Simulation summary

According to r²SCAN, V3Al (space group P63/mmc) has a unit-cell parameter a of 5.430 Å, a lattice constant c of 4.353 Å, a density of 5.372 g/cc, a mean distance to the closest neighbouring atom of 2.625 Å and a min. NN distance for V of 2.595 Å.
At the r²SCAN level, V2MoNi (space group P4/mmm) shows a unit-cell parameter a of 4.111 Å, a lattice constant c of 3.103 Å, a density of 8.123 g/cc, a mean distance to the closest neighbouring atom of 2.575 Å, a minimum first-shell coordination distance d_min of V of 2.575 Å and a largest V–ligand distance in the first coordination shell of 3.103 Å.
According to r²SCAN, Ti6Fe5Al (space group Immm) has a unit-cell parameter a of 4.202 Å, a unit-cell edge length b of 5.983 Å, a lattice constant c of 12.60 Å, a density of 6.222 g/cc, a mean distance to the closest neighbouring atom of 2.546 Å and a minimum first-shell coordination distance d_min of Fe of 2.536 Å.
In the lab, Bi2Se3 (Pnma) shows a = 11.83, b = 4.09, c = 11.62 Å (diffraction, on the paper's own axes). In the lab, unstrained Bi2Se3 (hexagonal, R-3m) shows a density of 7.5 g/cm³ (298 K). At the r²SCAN level, guanajuatite (Bi2Se3) (-0.75% (001) biaxial strain) shows a unit-cell parameter a of 12.26 Å, a unit-cell edge length b of 4.105 Å, a lattice constant c of 11.69 Å, a density of 7.394 g/cc, a mean distance to the closest neighbouring atom of 2.768 Å and a minimum first-shell coordination distance d_min of Se of 2.715 Å.
According to HSE, Mn6Te5S (space group R3) has a unit-cell parameter a of 7.067 Å, a lattice constant c of 19.79 Å, a density of 5.818 g/cc, a mean distance to the closest neighbouring atom of 2.771 Å, a minimum first-shell coordination distance d_min of Te of 2.837 Å and a largest Te–ligand distance in the first coordination shell of 3.042 Å.
According to r²SCAN, Sc6CuGa2 (space group P-62m) has a unit-cell parameter a of 7.866 Å, a lattice constant c of 3.490 Å, a density of 4.198 g/cc and a mean distance to the closest neighbouring atom of 2.844 Å.
At the GGA-PBEsol level, Pd3Tl2SeS (space group R3m) shows a unit-cell parameter a of 5.782 Å, a lattice constant c of 14.36 Å, a density of 10.06 g/cc and a mean distance to the closest neighbouring atom of 2.506 Å.
At the r²SCAN level, CrAl2 (space group Pnma) (no spin) shows a unit-cell parameter a of 5.369 Å, a unit-cell edge length b of 3.670 Å, a lattice constant c of 8.232 Å, a density of 4.338 g/cc and a mean distance to the closest neighbouring atom of 2.539 Å.
At the r2SCAN+D3(BJ) level, ScSe5 (space group Cmcm) shows a unit-cell parameter a of 3.536 Å, a unit-cell edge length b of 14.30 Å, a lattice constant c of 12.22 Å, a density of 4.729 g/cc and a mean distance to the closest neighbouring atom of 2.516 Å.
At the HSE06+D3 level, WMo2Se6 (space group P-6m2) (-1.5% (0001) biaxial strain) shows a unit-cell parameter a of 3.215 Å, a lattice constant c of 20.36 Å, a density of 7.740 g/cc, a mean distance to the closest neighbouring atom of 2.500 Å, a minimum first-shell coordination distance d_min of W of 2.505 Å and a largest W–ligand distance in the first coordination shell of 2.505 Å.
In the lab, C18H12N2O2 (P-1) shows a = 3.817, b = 6.516, c = 13.531 Å (single crystal, 293 K, single-crystal X-ray diffraction, on the paper's own axes). According to rVV10, C18H12N2O2 (space group P-1) (remark: doubtful) has a unit-cell parameter a of 3.773 Å.
As measured, C26H17F2NO4 (P-1) has a = 9.309, b = 9.593, c = 12.074 Å (single crystal, 173 K, single-crystal X-ray diffraction, on the paper's own axes). According to rVV10, C26H17F2NO4 (space group P-1) (at 2 GPa) has a unit-cell parameter a of 8.871 Å, a unit-cell edge length b of 9.028 Å, a lattice constant c of 11.81 Å, a density of 1.690 g/cc, a mean distance to the closest neighbouring atom of 1.175 Å and a minimum first-shell coordination distance d_min of O of 1.221 Å.
Experimentally, PuGa2 (P6/mmm) has a = 4.248, c = 4.12 Å and a density of 9.77 g/cm³ (AlB2 type, X-ray). At the GGA-PBEsol level, PuGa2 (space group P6/mmm) shows a unit-cell parameter a of 4.518 Å, a lattice constant c of 3.280 Å, a density of 10.98 g/cc and a mean distance to the closest neighbouring atom of 2.766 Å.
According to r²SCAN, Ta7Mo (space group R-3m) (ε_[1-100] = +1.2%, uniaxial) has a unit-cell parameter a of 4.673 Å, a lattice constant c of 22.79 Å, a density of 15.89 g/cc, a mean distance to the closest neighbouring atom of 2.807 Å, a minimum first-shell coordination distance d_min of Mo of 2.787 Å and a largest Mo–ligand distance in the first coordination shell of 2.859 Å.
Measurements on TiSi2 (P6422) find a = 4.71, c = 6.53 Å (film, convergent-beam electron diffraction with pattern matching). Measurements on unstrained TiSi2 (orthorhombic, Fddd) find a density of 4.15 g/cm³ (theoretical density). At the r²SCAN level, C40 TiSi2 (ε_[1-100] = +1%, uniaxial) shows a unit-cell parameter a of 4.739 Å, a lattice constant c of 6.556 Å, a density of 4.088 g/cc, a mean distance to the closest neighbouring atom of 2.565 Å, a minimum first-shell coordination distance d_min of Ti of 2.585 Å and a largest Ti–ligand distance in the first coordination shell of 2.787 Å.
In experiments on MnSi (P213), a = 4.557 Å (cubic) and the density is 5.98 g/cm³ (cubic). According to GGA-PBEsol, B20 MnSi has a unit-cell parameter a of 4.483 Å, a density of 6.119 g/cc, a mean distance to the closest neighbouring atom of 2.267 Å, a minimum first-shell coordination distance d_min of Mn of 2.267 Å and a largest Mn–ligand distance in the first coordination shell of 2.750 Å.
At the r2SCAN+D3(BJ) level, PtTa2Te6 (space group C2/m) shows a unit-cell parameter a of 17.23 Å, a unit-cell edge length b of 3.640 Å, a lattice constant c of 8.078 Å, a density of 9.006 g/cc, a mean distance to the closest neighbouring atom of 2.721 Å and a β angle of the conventional unit cell of 105.8 °.
According to r²SCAN, ordered Cd0.2Hg0.8Se0.6S0.2Te0.2 (space group C2221) (-1% (010) biaxial strain) has a unit-cell parameter a of 6.159 Å, a unit-cell edge length b of 31.24 Å, a lattice constant c of 6.159 Å, a density of 7.348 g/cc, a mean distance to the closest neighbouring atom of 2.633 Å and a minimum first-shell coordination distance d_min of Te of 2.809 Å.
According to r²SCAN, TcPt3O6 (space group Cmmm) (-3% (010) biaxial strain) has a unit-cell parameter a of 6.541 Å, a unit-cell edge length b of 10.12 Å, a lattice constant c of 3.323 Å, a density of 11.77 g/cc, a mean distance to the closest neighbouring atom of 2.006 Å and a minimum first-shell coordination distance d_min of O of 1.964 Å.
At the r2SCAN+rVV10 level, TiMoReS6 (space group P3m1) shows a unit-cell parameter a of 3.248 Å, a lattice constant c of 17.90 Å, a density of 5.304 g/cc, a mean distance to the closest neighbouring atom of 2.405 Å, a minimum first-shell coordination distance d_min of Ti of 2.402 Å and a largest Ti–ligand distance in the first coordination shell of 2.418 Å.
In the lab, Zn2PN3 (Cmc21) shows a = 9.418, b = 5.44, c = 4.948 Å (powder X-ray diffraction, on the paper's own axes). At the HSE level, Zn2PN3 (space group Cmc21) shows a unit-cell parameter a of 9.361 Å, a unit-cell edge length b of 5.464 Å, a lattice constant c of 4.921 Å, a density of 5.377 g/cc, a mean distance to the closest neighbouring atom of 1.755 Å and a minimum first-shell coordination distance d_min of N of 1.607 Å.
According to GGA-PBEsol, RbSbTe2 (space group R3m) has a unit-cell parameter a of 4.446 Å, a lattice constant c of 25.55 Å, a density of 5.265 g/cc and a mean distance to the closest neighbouring atom of 3.211 Å.
According to GGA-PBEsol, Ti3Au2In (space group P4/mmm) (at 16 GPa) has a unit-cell parameter a of 2.823 Å, a lattice constant c of 11.68 Å, a density of 11.64 g/cc, a mean distance to the closest neighbouring atom of 2.758 Å, a minimum first-shell coordination distance d_min of In of 2.823 Å and a largest In–ligand distance in the first coordination shell of 2.863 Å.
As measured, PtCoO2 (R-3m) has a = 2.823, c = 17.808 Å (delafossite, hexagonal setting, powder XRD). At the r²SCAN level, delafossite PtCoO2 shows a unit-cell parameter a of 2.822 Å, a lattice constant c of 17.80 Å, a density of 11.61 g/cc, a mean distance to the closest neighbouring atom of 1.921 Å, a minimum first-shell coordination distance d_min of O of 1.894 Å and a largest O–ligand distance in the first coordination shell of 2.000 Å.
At the r²SCAN level, BaNi3 (space group R-3m) (+3% (0001) biaxial strain) shows a unit-cell parameter a of 4.208 Å, a lattice constant c of 15.77 Å, a density of 6.454 g/cc, a mean distance to the closest neighbouring atom of 2.533 Å, a minimum first-shell coordination distance d_min of Ni of 2.437 Å and a largest Ni–ligand distance in the first coordination shell of 2.460 Å.
Measurements on C17H22O5S (P1) find a = 7.61, b = 8.278, c = 8.347 Å (single crystal, 100 K, single-crystal X-ray diffraction, on the paper's own axes). At the rVV10 level, C17H22O5S (space group P1) shows a unit-cell parameter a of 7.495 Å, a unit-cell edge length b of 8.141 Å, a lattice constant c of 8.356 Å, a density of 1.413 g/cc, a mean distance to the closest neighbouring atom of 1.161 Å and a minimum first-shell coordination distance d_min of S of 1.845 Å.
Experimentally, C4H8N10O8 (P-1) has a = 5.769, b = 7.321, c = 8.406 Å (single crystal, 296 K, single-crystal X-ray diffraction, on the paper's own axes). According to r2SCAN+D3(BJ), C4H8N10O8 (space group P-1) has a unit-cell parameter a of 5.765 Å, a unit-cell edge length b of 7.298 Å, a lattice constant c of 8.182 Å, a density of 1.897 g/cc, a mean distance to the closest neighbouring atom of 1.197 Å and a minimum first-shell coordination distance d_min of H of 1.020 Å.
At the GGA-PBEsol level, Mn2Fe2Ni3 (space group R3m) (under 15 GPa pressure) shows a unit-cell parameter a of 2.389 Å, a lattice constant c of 41.42 Å, a density of 9.672 g/cc, a mean distance to the closest neighbouring atom of 2.378 Å, a minimum first-shell coordination distance d_min of Fe of 2.349 Å and a largest Fe–ligand distance in the first coordination shell of 2.409 Å.
Measurements on CoSb2O6 (P-31m) find a = 5.132, c = 4.552 Å (powder XRD). At the GGA-PBEsol level, CoSb2O6 (space group P-31m) shows a unit-cell parameter a of 5.198 Å, a lattice constant c of 4.407 Å, a density of 6.416 g/cc and a mean distance to the closest neighbouring atom of 2.023 Å.
According to r²SCAN, NiPtBi3 (space group P21/m) has a unit-cell parameter a of 7.580 Å, a unit-cell edge length b of 4.084 Å, a lattice constant c of 7.637 Å, a density of 12.44 g/cc, a mean distance to the closest neighbouring atom of 2.739 Å and a β angle of the conventional unit cell of 96.05 °.
At the r²SCAN level, ordered Sn0.5Ge3.5C (space group I-4m2) shows a unit-cell parameter a of 3.727 Å, a lattice constant c of 27.58 Å, a density of 5.645 g/cc, a mean distance to the closest neighbouring atom of 2.256 Å, a minimum first-shell coordination distance d_min of Ge of 2.126 Å and a largest Ge–ligand distance in the first coordination shell of 2.391 Å.
At the r²SCAN level, B7N5P2 (space group R3m) shows a unit-cell parameter a of 2.744 Å, a lattice constant c of 47.89 Å, a density of 3.313 g/cc, a mean distance to the closest neighbouring atom of 1.608 Å, a minimum first-shell coordination distance d_min of N of 1.554 Å and a largest N–ligand distance in the first coordination shell of 1.665 Å.